Computed values

As measured, unstrained Mg4Ta2O9 (P-3c1) has a = 5.161, c = 14.043 Å. PBEsol predicts that corundum-type Mg$_{4}$Ta$_{2}$O$_{9}$ (#165) ((11$\bar{2}$0) biaxial strain, ε = -2%) has a unit cell dimension a of 5.101 Å, a unit-cell edge length c of 13.73 Å, a density ρ of 6.362 g/cm3, a nearest-neighbor distance averaged over all atoms of 1.952 Å, a shortest center-to-vertex distance in the O coordination polyhedron of 1.895 Å and a d$_{max}$ from O to its first coordination shell of 2.191 Å. r2SCAN predicts that monoclinic CuAgSbO$_{3}$ (#7) has a lowest zone-centre optic mode frequency (negative when imaginary) of 37.04 1/cm, a relative permittivity ε$_{r}$ (electronic contribution, averaged over directions) of 6.303 and a zero-frequency electronic refractive index (directional average) of 2.511. r2SCAN+D3(BJ) predicts that orthorhombic H$_{4}$Hg$_{2}$P$_{2}$BrCl (#25) has a computed lowest direct bandgap of 3.031 eV. mBJ predicts that tetragonal AgH$_{4}$WNSe$_{4}$ (#82) has an E$_{onset}$ (α = 10 μm⁻¹) of 1.857 eV, a R(589 nm) of 32.45 %, a refractive index at a wavelength of 589 nm of 2.970, an extinction coefficient k at 589 nm of 1.351, a refractive index at a wavelength of 193 nm of 1.697 and an extinction coefficient k at 193 nm of 1.096. PBEsol gives trigonal Ta$_{4}$Mo$_{2}$C$_{3}$ (#156) a lowest zone-centre optic mode frequency (negative when imaginary) of 61.73 1/cm. r2SCAN predicts that tetragonal AgCuBi (#139) (under uniaxial strain of -2.4% in the [100] direction) has a N(E) within ~0.2 eV of E$_{F}$ of 0.393 states/eV per atom, an E(ε) − E(0) of 3.056 meV atom⁻¹ and a σ (uniaxial, tension positive) of -1.855 GPa. HSE06 gives rhombohedral Ag$_{4}$Co$_{3}$IrTe$_{8}$ (#166) (remark: doubtful) a computed lowest direct bandgap of 0.900 eV. LAK predicts that tetragonal Ti$_{2}$Zr$_{2}$O (#123) ((110) biaxial strain, ε = +0.8%) has a V/N of 17.6 A^3/atom.